## zirconium silicon sulfide (space group P4/nmm), +1% isotropic strain within the (001) plane
r2SCAN results
volume per atom: 17 Å3/atom
lab value: unstrained ZrSiS (P4/nmm): volume = 16.95 Å³/atom (diffraction)

## KRbInNaCl6 (space group F-43m)
PET-OMat-S (machine-learned potential) results
volume per atom: 30 Å3/atom

## RePtS2Te2 (space group Imm2), +2% biaxial strain in the (100) plane
PET-OMat-S (machine-learned potential) results
volume per atom: 25 Å3/atom

## MoW2NbC4 (space group Pmm2), external pressure of 5 GPa
LDA results
volume per atom: 10 Å3/atom

## ZnHgSSe (space group R3m), +0.5% biaxial strain in the (0001) plane
PBEsol results
volume per atom: 24 Å3/atom

## PZT 50/50 (space group R3m)
r2SCAN results
volume per atom: 14 Å3/atom

## B11 TiAg (space group P4/nmm)
r2SCAN results
volume per atom: 17 Å3/atom
lab value: TiAg (P4/mmm): volume = 17.17 Å³/atom (diffraction)

## Ga3Al3Sb2N4 (space group Cm)
PET-OMat-S (machine-learned potential) results
volume per atom: 15 Å3/atom

## Ta5NbN3 (space group Cm)
PBE results
volume per atom: 13 Å3/atom

## GeSi3C4 (space group R3m)
PBEsol results
volume per atom: 11 Å3/atom

## Ba2AgAuBi2 (space group P-6m2)
MACE-MPA-0 (machine-learned potential) results
volume per atom: 34 Å3/atom

## TiNb2MoN4 (space group P2/m)
PET-OMat-S (machine-learned potential) results
volume per atom: 11 Å3/atom

## ScGaAlInO6 (space group R3), ε_[0001] = +1.5%, uniaxial
SevenNet-0+D3(BJ) (machine-learned potential) results
volume per atom: 11 Å3/atom

## Sc2SrSnO6 (space group R3)
PBE results
volume per atom: 13 Å3/atom

## Fe2CoNi (space group P4mm), +4.5% uniaxial strain along [110]
PET-OMat-S (machine-learned potential) results
volume per atom: 12 Å3/atom

## K2CdHgBr6 (space group P4/mmm), external pressure of 4.5 GPa
PBEsol results
volume per atom: 29 Å3/atom